Task: estimate the PBE0 result for KF (Fm-3m).
Answer: computed bandgap energy 9.09 eV
In experiments on it, the band gap is 10.8 eV (rock salt, mostly low-temperature values).

Task: estimate the PBEsol result for the indium germanide InGe2 (I4/mmm, #139).
Answer: D_calc 6.863 g/cm^3, ⟨dNN⟩ 2.940 Å, length of lattice vector a 3.154 Å, lattice constant c 12.65 Å and avg. NN distance at the Ge site (12 neighbors) 3.061 Å

Task: estimate the HSE06 result for GeS2 (I-42d) (-1.5% uniaxial strain along [001]).
Answer: volume 24.7 Å³/atom
As measured, unstrained GeS2 (I-42d) has a volume of 22.88 Å³/atom (diffraction).

Q: What does LDA give for chalcopyrite AgGaSe2 (I-42d) (remark: doubtful: the gap is so narrow that the bands may be inverted)?
A: The electron effective mass m* is 0.04 mₑ.

Q: What does PBEsol give for the iron cobalt lead germanide Fe8Co4PbGe3 (P-43m, #215)?
A: The electronic density of states near the Fermi level (within about 0.4 eV) is 0.726 states/eV per atom, the spin polarization ratio near the Fermi energy is -12.60 %, the Hill shear modulus is 78.03 GPa, the Hill-averaged Young's modulus is 208.0 GPa, the C11 is 257.9 GPa and the C12 is 182.1 GPa.

Q: What does PBEsol give for AsBiLa2 (P4/mmm, #123)?
A: The ΔHf is -1.23 eV per atom.

Q: What does HSE06 give for intermetallic Fe2Ni2OsIr7 (Cmm2, #35)?
A: The computed bandgap energy is 0.00 eV.

Q: What does r2SCAN give for NaS (Cmce) (+1.5% shear strain between [100] and [010]) (remark: doubtful: it relaxed to a cell whose proportions differ from the given one's by over 8%)?
A: The mh* (harmonic average over directions) is 1.756 mₑ, the E_strained − E_unstrained is 0.427 meV per atom and the shear stress component is 0.291 GPa.

Task: estimate the LDA result for intermetallic Co2NiPt2 (R3m, #160).
Answer: electronic density of states near the Fermi level (within about 0.2 eV) 1.935 states/eV per atom, spin polarization ratio near the Fermi energy -75.06 % and largest local spin magnetic moment μ_spin 1.865 μB

Task: estimate the HSE06 result for the cadmium chromium vanadium oxide CdCr2VO6 (R3, #146).
Answer: net magnetization 0.70 μB/atom

Q: What does r2SCAN+rVV10 give for S4Ta2Te2W (P3m1, #156)?
A: The electronic density of states near the Fermi level (within about 0.2 eV) is 0.722 states/eV per atom.

Task: estimate the r2SCAN result for the yttrium boride YB6 (Pm-3m, #221) (-1% (110) biaxial strain).
Answer: computed bandgap energy 0.00 eV

Q: What does N12 give for C12H12Br4CuN2 (P-1) (at 4 GPa)?
A: The electronic density of states near the Fermi level (within about 0.4 eV) is 0.079 states/eV per atom.

Task: estimate the HSE06 result for 15R-CSi (shear strain of +0.75% between the [11-20] and [1-100] directions).
Answer: computed smallest valence-to-conduction band gap at the same k-point 4.294 eV
When unstrained CSi (cubic, F-43m) is measured, the smallest direct gap is 6.0 eV (300 K).

Q: What does r2SCAN give for Pb3Sn2S2Te3 (R3m)?
A: The volume is 30.6 Å³/atom.

Q: What does HSE06 give for the strontium calcium gallium phosphide Sr2CaGa2P4 (P1, #1)?
A: The computed smallest valence-to-conduction band gap at the same k-point is 1.855 eV.